rock-salt HfC in Fm-3m (+3.38% shear strain between [001] and [110]) was studied in PET-MAD-S 1.6 (machine-learned potential) (remark: without LO-TO splitting), where its highest zone-center phonon frequency equals 421 cm⁻¹.

Within PBEsol, HgZnSe$_2$ in P3m1, no. 156 (+1.5% shear, axes [11-20] and [1-100]) (remark: without LO-TO splitting) is found to have a highest zone-center phonon frequency of 208 cm⁻¹.

Within WC, a sheet of InGaSe2 (remark: without LO-TO splitting) is found to have a highest zone-center phonon frequency of 272 cm⁻¹.

Within PBEsol, cesium hexachlorogermanate in Fm-3m, no. 225 (ε$_{biax}$ = -1.5% in the (001) plane) (remark: without LO-TO splitting) is found to have a highest zone-center phonon frequency of 296 cm⁻¹.

Within PBEsol, GaAl$_2$AsSb$_2$ in Imm2, no. 44 (under 4.5 GPa) (remark: without LO-TO splitting) is found to have a highest zone-center phonon frequency of 380 cm⁻¹.

Within PBE+D3(BJ), BiTeCl in P63mc (+2% biaxial strain in the (0001) plane) (remark: without LO-TO splitting) is found to have a highest zone-center phonon frequency of 186 cm⁻¹.

Within PBEsol, Sn$_2$HfZrO$_6$ in P4/mmm, no. 123 (remark: without LO-TO splitting) is found to have a highest zone-center phonon frequency of 769 cm⁻¹.

bismuth(III) sulfide in R-3m, no. 166 (ε$_{biax}$ = +1.5% in the (0001) plane) was studied in optB88-vdW (remark: without LO-TO splitting), where its highest zone-center phonon frequency equals 244 cm⁻¹.

HfTiN$_2$ in Pmmn, no. 59 was studied in PET-OMat-S (machine-learned potential) (remark: without LO-TO splitting), where its highest zone-center phonon frequency equals 654 cm⁻¹.

TiSe$_2$O$_6$ in P2$_1$/c, no. 14 (ε$_{biax}$ = -3% in the (100) plane) was studied in PBE (remark: without LO-TO splitting), where its highest zone-center phonon frequency equals 874 cm⁻¹.

Within AM05, ZnSiN2 in P3m1 (remark: without LO-TO splitting) is found to have a highest zone-center phonon frequency of 1004 cm⁻¹.

Within MACE-MPA-0 (machine-learned potential), Mg$_3$ZnO$_4$ in Cmmm, no. 65 (ε$_{biax}$ = -3% in the (001) plane) (remark: without LO-TO splitting) is found to have a highest zone-center phonon frequency of 566 cm⁻¹.

Within MACE-MPA-0 (machine-learned potential), La$_2$AuCuSe$_4$ in Pma2, no. 28 (remark: without LO-TO splitting) is found to have a highest zone-center phonon frequency of 193 cm⁻¹.

zinc blende beryllia was studied in PBEsol (remark: without LO-TO splitting), where its highest zone-center phonon frequency equals 719 cm⁻¹. As measured, BeO (bromellite, P63mc) has a highest zone-centre phonon of 1097 cm⁻¹ (Raman).

Al$_2$NP in P3m1, no. 156 (under 10 GPa) was studied in PBE (remark: without LO-TO splitting), where its highest zone-center phonon frequency equals 758 cm⁻¹.

Within r²SCAN, orthorhombic BaSrHf2O6 in Imm2 (pressurized to 10 GPa) (remark: without LO-TO splitting) is found to have a highest zone-center phonon frequency of 871 cm⁻¹.

GaAlAsSb in P3m1 (at 0.5 GPa) was studied in PBE (remark: without LO-TO splitting), where its highest zone-center phonon frequency equals 314 cm⁻¹.

lonsdaleite (carbon) was studied in LCBOP (force field) (remark: without LO-TO splitting), where its highest zone-center phonon frequency equals 1304 cm⁻¹. Measurements on C (diamond, Fd-3m) find a highest zone-centre phonon of 1332 cm⁻¹ (single crystal, T2g, Raman).

Within PBE+D4, CuO in P42/mmc (remark: without LO-TO splitting) is found to have a highest zone-center phonon frequency of 536 cm⁻¹. In the lab, CuO (monoclinic (tenorite), C2/c) shows a highest zone-centre phonon of 625 cm⁻¹ (powder, 300 K, Raman spectroscopy).

RuO2 in P42/mnm (+1% uniaxial strain along [001], other dimensions held) was studied in PBEsol (remark: without LO-TO splitting), where its highest zone-center phonon frequency equals 707 cm⁻¹. In the lab, unstrained RuO2 (rutile, P42/mnm) shows a highest zone-centre phonon of 716 cm⁻¹ (single crystal, B2g, highest of Raman-active modes only, Raman scattering).

CoCu in Cmmm, no. 65 was studied in EAM (force field) (remark: without LO-TO splitting), where its highest zone-center phonon frequency equals 286 cm⁻¹.

GaAlN$_2$ in R3m, no. 160 (+3% biaxial strain parallel to (0001), zero out-of-plane strain) was studied in PET-MAD-S 1.6 (machine-learned potential) (remark: without LO-TO splitting), where its highest zone-center phonon frequency equals 694 cm⁻¹.

yttrium monotelluride in Fm-3m, no. 225 (same cell size and shape as LaTe) was studied in PET-MAD-S 1.6 (machine-learned potential) (remark: without LO-TO splitting), where its highest zone-center phonon frequency equals 123 cm⁻¹.

HfWTi$_2$O$_8$ in Pmm2, no. 25 was studied in PET-MAD-S 1.6 (machine-learned potential) (remark: without LO-TO splitting), where its highest zone-center phonon frequency equals 936 cm⁻¹.